| formula | symmetry | system | theory | remark | computed band gap [eV] | experimental value |
|---|---|---|---|---|---|---|
| HfCdMgLi2O5 | P1 | - | hybrid DFT (HSE06) | - | 4.27 | - |
| TaTiAlO6 | P42nm | - | hybrid DFT (HSE06) | - | 3.67 | - |
| WNbSrO6 | P212121 | - | DFT (r2SCAN) | - | 0.00 | - |
| Ni4HfAs4 | P4/m | - | r2SCAN+rVV10 | - | 0.00 | - |
| TlO3H3 | R-3 | start: r²SCAN | GW (G₀W₀@r2SCAN) | - | 2.61 | - |
| MgHfS2 | P63/mmc | - | HSE06 with spin-orbit coupling | - | 0.72 | - |
| Fe2CrEr2Ge5 | Ibam | - | DFT (r2SCAN) | 4f levels left out | 0.00 | - |
| ordered Cd0.5Zn0.5S | Pna21 | - | hybrid DFT (HSE06) | - | 2.66 | - |
| ZrMnPbO5 | P3 | - | r2SCAN+U+rVV10 | - | 1.16 | - |
| ScHS | P-6m2 | - | hybrid DFT (HSE06) | - | 1.70 | - |
| TiNiSiO5 | Pnma | - | r2SCAN+U | - | 3.46 | - |
| Al3NiO6 | P1 | - | r2SCAN+U | - | 0.68 | - |
| ZnCuSrF7 | P21/c | - | hybrid DFT (HSE06) | - | 3.76 | - |
| TaNa7O6 | R3 | - | DFT (r2SCAN) | - | 3.38 | - |
| BaSbS2F | Pnma | - | HSE06+D3 | - | 0.94 | - |
| CoLi2O2 | P-3m1 | - | hybrid DFT (HSE06) | - | 4.24 | - |
| delafossite CuFeO2 | R-3m | - | r2SCAN+U | - | 1.31 | band gap 1.15 eV (optical) |
| CeBaO3 | Pnma | - | hybrid DFT (HSE06) | - | 4.18 | band gap 3.2 eV (perovskite) |
| Mn2ZnCd3Lu3Tl3LiKS13 | P3m1 | - | hybrid DFT (HSE06) | - | 2.16 | - |
| Mo4MnCoNiB7N7SeS7Cl6 | P3 | - | hybrid DFT (HSE06) | - | 1.16 | - |
| SnCs4Ge8 | I4mm | - | hybrid DFT (HSE06) | - | 2.20 | - |
| ordered Sn0.25Ge0.25Si0.5 | P21/m | - | DFT (r2SCAN) | - | 0.24 | - |
| 8H-SiC | P63mc | - | hybrid DFT (HSE06) | - | 2.66 | band gap 2.86 eV (8H, indirect, exciton gap) |
| CaB2TeO6 | P-31c | - | DFT (r2SCAN) | - | 3.19 | - |